## Na2PtS2 (space group Immm)
GGA-PBEsol results
lowest optical phonon at the zone centre (negative if imaginary): 85.52 cm⁻¹
mean electronic relative permittivity: 6.637
long-wavelength refractive index (mean over directions): 2.576

## C$_{6}$H$_{4}$Br$_{2}$O$_{2}$Se (space group Pc, no. 7), at 1.5 gigapascals
rVV10 results
lowest optical phonon at the zone centre (negative if imaginary): 30.25 cm⁻¹

## HfZrS$_{2}$Te$_{2}$, isolated sheet, uniaxial ΔL/L$_{0}$ = +1% along the in-plane direction orthogonal to a shortest lattice vector
CHGNet 0.3.0 (machine-learned potential) results
lowest optical phonon at the zone centre (negative if imaginary): -27.93 cm⁻¹

## L12 YPt$_{3}$ (space group Pm$\bar{3}$m, no. 221)
r²SCAN results
lowest optical phonon at the zone centre (negative if imaginary): 118.3 cm⁻¹

## RbMgCrF6 (space group P312)
r²SCAN results
lowest optical phonon at the zone centre (negative if imaginary): 81.06 cm⁻¹

## BeSnPSb (space group Cc, no. 9)
HSE results
lowest optical phonon at the zone centre (negative if imaginary): 76.80 cm⁻¹

## dibarium trisilicate (Ba$_{2}$Si$_{3}$O$_{8}$) (space group P2$_{1}$, no. 4), +0.75% biaxial strain parallel to (001)
r²SCAN results
lowest optical phonon at the zone centre (negative if imaginary): 48.21 cm⁻¹
mean electronic relative permittivity: 2.673
long-wavelength refractive index (mean over directions): 1.635
expt.: unstrained Ba2Si3O8 (P21/c): refractive index 1.617 (powder, at 656 nm, least principal value, immersion)

## Cd$_{3}$SbI$_{3}$ (space group Pm$\bar{3}$m, no. 221)
PET-OMat-S (machine-learned potential) results
lowest optical phonon at the zone centre (negative if imaginary): 11.86 cm⁻¹

## TiZr$_{2}$C$_{2}$ (space group Immm, no. 71)
GGA-PBEsol results
lowest optical phonon at the zone centre (negative if imaginary): 205.6 cm⁻¹

## Nb$_{3}$Al$_{2}$Mo$_{4}$ (space group P$\bar{3}$m1, no. 164)
MACE-MPA-0 (machine-learned potential) results
lowest optical phonon at the zone centre (negative if imaginary): 79.43 cm⁻¹

## MgLaAlO4 (space group Aem2)
MACE-MPA-0 (machine-learned potential) results
lowest optical phonon at the zone centre (negative if imaginary): -90.76 cm⁻¹

## Mn$_{4}$CoIr$_{3}$ (space group I4/mmm, no. 139)
MACE-MPA-0 (machine-learned potential) results
lowest optical phonon at the zone centre (negative if imaginary): 109.2 cm⁻¹

## Ag$_{7}$Ni$_{2}$ (space group I4/mmm, no. 139)
PET-OMat-S (machine-learned potential) results
lowest optical phonon at the zone centre (negative if imaginary): 39.95 cm⁻¹

## WMn4Al (space group F-43m)
HSE results
remark: doubtful
lowest optical phonon at the zone centre (negative if imaginary): -93.65 cm⁻¹

## RbLi2BrCl2 (space group Immm)
GGA-PBEsol results
lowest optical phonon at the zone centre (negative if imaginary): 46.06 cm⁻¹
mean electronic relative permittivity: 2.817
long-wavelength refractive index (mean over directions): 1.679

## In$_{2}$BiS (space group R$\bar{3}$m, no. 166)
GGA-PBEsol results
lowest optical phonon at the zone centre (negative if imaginary): 71.85 cm⁻¹

## Mg$_{4}$IrPdIn$_{2}$ (space group P$\bar{6}$m2, no. 187)
MACE-MPA-0 (machine-learned potential) results
lowest optical phonon at the zone centre (negative if imaginary): 51.96 cm⁻¹

## LaCdGa$_{2}$Al$_{4}$ (space group P4/mmm, no. 123)
GGA-PBEsol results
lowest optical phonon at the zone centre (negative if imaginary): 43.20 cm⁻¹

## Ga$_{4}$Al$_{3}$NSb$_{6}$ (space group R3m, no. 160)
MACE-MPA-0 (machine-learned potential) results
lowest optical phonon at the zone centre (negative if imaginary): -123.3 cm⁻¹

## Ru$_{5}$NiAl$_{6}$ (space group Cmmm, no. 65)
PET-OMat-S (machine-learned potential) results
lowest optical phonon at the zone centre (negative if imaginary): 110.4 cm⁻¹

## HfSeBr$_{2}$ (space group R3m, no. 160)
LDA results
remark: doubtful: it relaxed to a cell whose proportions differ from the given one's by over 8%
lowest optical phonon at the zone centre (negative if imaginary): 90.97 cm⁻¹

## Ir$_{2}$PtPd (space group P4/mmm, no. 123)
GGA-PBEsol results
lowest optical phonon at the zone centre (negative if imaginary): 92.73 cm⁻¹

## Sc$_{3}$Cd$_{2}$In (space group P4/mmm, no. 123)
PET-OMat-S (machine-learned potential) results
lowest optical phonon at the zone centre (negative if imaginary): 79.91 cm⁻¹

## Ti3Mo3C4 (space group P3m1)
PET-OMat-S (machine-learned potential) results
lowest optical phonon at the zone centre (negative if imaginary): -63.25 cm⁻¹